Co8 Mo1 Nb2 Ta1 [P3m1] by DFT (r2SCAN) -> formation energy per atom -0.07 eV per atom
Ni1 O6 Sr1 Te1 [P312] by DFT (r2SCAN) -> formation energy per atom -1.70 eV per atom
Bi1 Pd6 Ti1 [P4/mmm] by BEEF-vdW -> V/N 16.8 Å³ per atom
tetradymite-type Sb2SeTe2 [R-3m] by vdW-DF-cx -> calculated band gap 0.00 eV [lab value: band gap 0.34 eV (296 K, optical transmission)]